First-principles data

We ran DFT-PBEsol on Cu2ScInS4 (P2221, No. 17) and found that its volume per atom is 20.5 A^3/atom.
We ran EAM (force field) on Fe2Co2Pd3 (R3m, No. 160) (under biaxial strain of +0.8% in the (0001) plane) and found that its volume per atom is 13.1 A^3/atom.
When CdSnSTe (P21/m, No. 11) is calculated with DFT-PBEsol, the volume per atom is 25.1 A^3/atom.
When LaCuO2 (P63/mmc, No. 194) is calculated with AM05, the volume per atom is 17.8 A^3/atom. When LaCuO2 (R-3m) is measured, the volume is 18.10 Å³/atom (diffraction).
We ran PBEsol+D3(BJ) on AgBiS2 (P4mm, No. 99) (remark: doubtful: it relaxed to a cell whose proportions differ from the given one's by over 8%) and found that its volume per atom is 21.2 A^3/atom. As measured, AgBiS2 (P-3m1) has a volume of 22.79 Å³/atom (diffraction).
When AgScS2 (P3m1, No. 156) is calculated with B3LYP, the volume per atom is 22.0 A^3/atom.
When Ti2RuRh5 (I4/mmm, No. 139) is calculated with PET-OMAD-S (machine-learned potential), the volume per atom is 13.7 A^3/atom.
When C18H10Te4 (P-1, No. 2) (at a pressure of 1.5 GPa) is calculated with vdW-DF3-opt2, the volume per atom is 11.6 A^3/atom.
We ran PET-OMAD-S (machine-learned potential) on GaAl6Sb4As3 (R3m, No. 160) (under biaxial strain of +3% in the (0001) plane) and found that its volume per atom is 27.4 A^3/atom.
We ran r2SCAN+D3(BJ) on C10H5ClSe3 (P-1, No. 2) and found that its volume per atom is 14.0 A^3/atom.
We ran DFT-r2SCAN on CdZn3S3Se (Cm) and found that its volume per atom is 21.6 A^3/atom.
When Bi2O3 (P-421c) is calculated with DFT-PBEsol, the volume per atom is 16.8 A^3/atom. In experiments on it, the volume is 16.88 Å³/atom (diffraction).
We ran DFT-PBEsol on ZrAlNi6 (P4/mmm, No. 123) and found that its volume per atom is 11.8 A^3/atom.
When Pb3P2Se6 (P-3) (+1% uniaxial strain along [1-100]) is calculated with DFT-HSE06, the volume per atom is 28.9 A^3/atom.
We ran MACE-MPA-0 (machine-learned potential) on TaNi (Pm-3m, No. 221) and found that its volume per atom is 14.4 A^3/atom.
We ran DFT-r2SCAN on Sc4In3N7 (I4/mmm, No. 139) (under biaxial strain of -1% in the (001) plane) and found that its volume per atom is 11.9 A^3/atom.
When Ni8Ge (I4/mmm, No. 139) is calculated with DFT-r2SCAN, the volume per atom is 10.8 A^3/atom.
When Ni2Ge (P-62m, No. 189) (under biaxial strain of -2% in the (0001) plane) is calculated with PET-OMat-S (machine-learned potential), the volume per atom is 12.0 A^3/atom.
We ran DFT-r2SCAN on CuZn2AlTe4 (Ama2, No. 40) and found that its volume per atom is 28.0 A^3/atom.
We ran PET-MAD-S 1.6+D3(BJ) (machine-learned potential) on La4Ti3O12 (R-3, No. 148) (under biaxial strain of -3% in the (11-20) plane) and found that its volume per atom is 11.7 A^3/atom. When unstrained La4Ti3O12 (R-3) is measured, the volume is 12.33 Å³/atom (diffraction).
We ran DFT-r2SCAN on Li2TlNbO4 (I-42m, No. 121) and found that its volume per atom is 14.1 A^3/atom.
We ran GFN1-xTB (tight binding) on AlB5N6 (P3m1, No. 156) (at a pressure of 6 GPa) and found that its volume per atom is 6.6 A^3/atom.
When Ta2Au3 (I4/mmm) (+2% uniaxial strain along [100]) is calculated with DFT-PBEsol, the volume per atom is 17.1 A^3/atom.
We ran DFT-HSE06 on Mn2Al (I4/mmm, No. 139) (under biaxial strain of +1% in the (110) plane) and found that its volume per atom is 11.3 A^3/atom.
When LaYBi2 (P4/mmm, No. 123) is calculated with HSEsol, the volume per atom is 33.0 A^3/atom.
When CuRh2Te4 (Fd-3m, No. 227) is calculated with DFT-r2SCAN, the volume per atom is 23.9 A^3/atom.
When Ni2GeO4 (Fd-3m) (at 7.5 GPa) is calculated with DFT-PBEsol, the volume per atom is 9.5 A^3/atom.
We ran rev-vdW-DF2 on Zr3VS2Se6 (P3m1, No. 156) and found that its volume per atom is 23.1 A^3/atom.
We ran rVV10 on C2ZnN2Se2 (C2/m, No. 12) (at a pressure of 0.5 GPa) and found that its volume per atom is 18.7 A^3/atom.
We ran GFN1-xTB (tight binding) on PtZr3S6Se2 (R-3m, No. 166) (under uniaxial strain of -1.6% in the [0001] direction) and found that its volume per atom is 22.5 A^3/atom.
We ran MACE-MPA-0 (machine-learned potential) on RhPt2AlGa (Cmmm) (+1.2% biaxial strain in the (100) plane) and found that its volume per atom is 15.1 A^3/atom.
We ran SCAN on ordered PbGeS0.5Se1.5 (I4/mmm, No. 139) (at a pressure of 4 GPa) and found that its volume per atom is 23.7 A^3/atom.